Simulation summary

At the HSE06 level, BiSbOS2 (Cmc21) shows a computed direct band gap of 1.621 eV.
At the DD-r²SCANH level, cubic KNbO3 shows a computed direct band gap of 3.996 eV.
According to HLE16, HgAl4As4S (R3m) has a computed direct band gap of 1.713 eV.
According to MS-B86bl, RbNaBa2P2 (P-4m2) has a computed direct band gap of 1.503 eV.
According to TM, InGeTe3 (R-3) (biaxial ε∥ = -1.5%, (0001) plane) has a computed direct band gap of 0.748 eV.
According to LDA, a two-dimensional crystal of Hf3TiSe8 has a computed direct band gap of 0.182 eV.
According to r²SCAN+rVV10, Mo4Te5S3 (Cm) has a computed direct band gap of 1.083 eV.
At the r²SCANh level, Pb2CdBeTe4 (P3m1) shows a computed direct band gap of 1.537 eV.
According to PBEsol+U, Cd2Pb2Se3Te (P3m1) (at the lattice parameters of Cd2Hg2Se3Te) has a computed direct band gap of 1.130 eV.
According to N12, C2H4N4 (P21/c) (at 0.5 GPa) has a computed direct band gap of 5.058 eV.
At the optB88-vdW level, CFN (Pmmn) shows a computed direct band gap of 5.418 eV.
According to HSE06, famatinite-type In3GaAs4 ([001] axis strained by +3%, remaining dimensions unchanged) has a computed direct band gap of 0.301 eV. Experimentally, unstrained In3GaAs4 (alloy, F-43m) has a band gap of 0.57 eV (13 K, photoluminescence).
According to HSE06, Ca4AgAuO6 (Cmcm) (at 20 GPa) has a computed direct band gap of 2.672 eV.
At the GW (G₀W₀@PBEsol) level, Sr2OTe (P4/nmm) shows a computed direct band gap of 3.175 eV and a median photon energy of the optical transitions of 6.849 eV.
At the HSE06 level, MgCdHg4S6 (Cm) ([100] axis strained uniaxially by -0.8%) shows a computed direct band gap of 1.362 eV, an E(ε) − E(0) of 0.267 meV per atom and a σ (uniaxial, tension positive) of -0.407 GPa.
According to HSE06, Ba2TiSnO6 (P4/mmm) ([001] axis strained uniaxially by +0.75%) has a computed direct band gap of 3.478 eV.
At the HSE06 level, ScHfNO2 (I212121) (biaxial ε∥ = +2%, (001) plane) shows a computed direct band gap of 3.766 eV, a reciprocal of the direction-averaged inverse hole effective mass of 0.904 m₀, an E(ε) − E(0) of 12.56 meV per atom and an average in-plane normal stress (+ tensile, − compressive) of 8.389 GPa.
According to evGW@r²SCAN, SiH8 (I-4m2) (at 2 GPa) has a computed direct band gap of 11.69 eV.
At the HSE06 level, InAl3PSb3 (Pmm2) shows a computed direct band gap of 1.104 eV.
According to LDA (VWN), Mg2HgBeTe4 (P3m1) has a computed direct band gap of 0.676 eV.
According to HLE16, Cs2TlCl5 (I4mm) ([110] axis strained uniaxially by +0.75%) has a computed direct band gap of 2.874 eV.
According to HSE06@PBE, scheelite-type CaMoO4 (I41/a) (biaxial ε∥ = +2%, (001) plane) has a computed direct band gap of 5.233 eV. Experimentally, unstrained CaMoO4 (tetragonal scheelite, I41/a) has a band gap of 4.5 eV (single crystal, optical absorption).
At the M11 level, Ag2ZnSnS4 (I-42m) shows a computed direct band gap of 5.952 eV.
At the r2SCAN level, PbTiO3 (Amm2) shows a computed direct band gap of 2.708 eV.
According to HSE06, GaAl4N2P3 (I-4m2) has a computed direct band gap of 0.625 eV and a median photon energy of the optical transitions of 6.085 eV.
According to PBEsol, Ruddlesden–Popper Sr3Ti2O7 (I4/mmm) has a computed direct band gap of 2.180 eV.
According to HSE06, orthorhombic-I HfO2 (Pbca) (-1% uniaxial strain along [100]) has a computed direct band gap of 6.178 eV. Experiment gives unstrained HfO2 (phase not stated) a smallest direct gap of 5.9 eV.
At the r2SCAN level, Cu3Bi3Te5Se (Cm) (remark: doubtful: the cells may differ in a second way, such as a distortion that only some of them made, so their differences needn't come from the stated change) shows a computed direct band gap of 0.339 eV.
According to PBEsol, hexagonal delafossite ScCuO2 (strained +4.5% in shear between [11-20] and [1-100]) has a computed direct band gap of 2.287 eV. Experiment gives unstrained ScCuO2 (3-layer polytype, R-3m) an optical gap of 3.88 eV (powder, UV-vis absorption spectra).
According to HSE06, KNaSrCaCl6 (R3) has a computed direct band gap of 6.719 eV.
At the GW (G₀W₀@r²SCAN) level, ZrGeO4 (P4/nbm) (biaxial ε∥ = -1%, (001) plane) shows a computed direct band gap of 5.648 eV.
At the HSE06 level, K4TlInCl6 (C2/m) (biaxial ε∥ = +1.5%, (010) plane) shows a computed direct band gap of 4.378 eV, an E(ε) − E(0) of 1.328 meV per atom and an average in-plane normal stress (+ tensile, − compressive) of 0.425 GPa.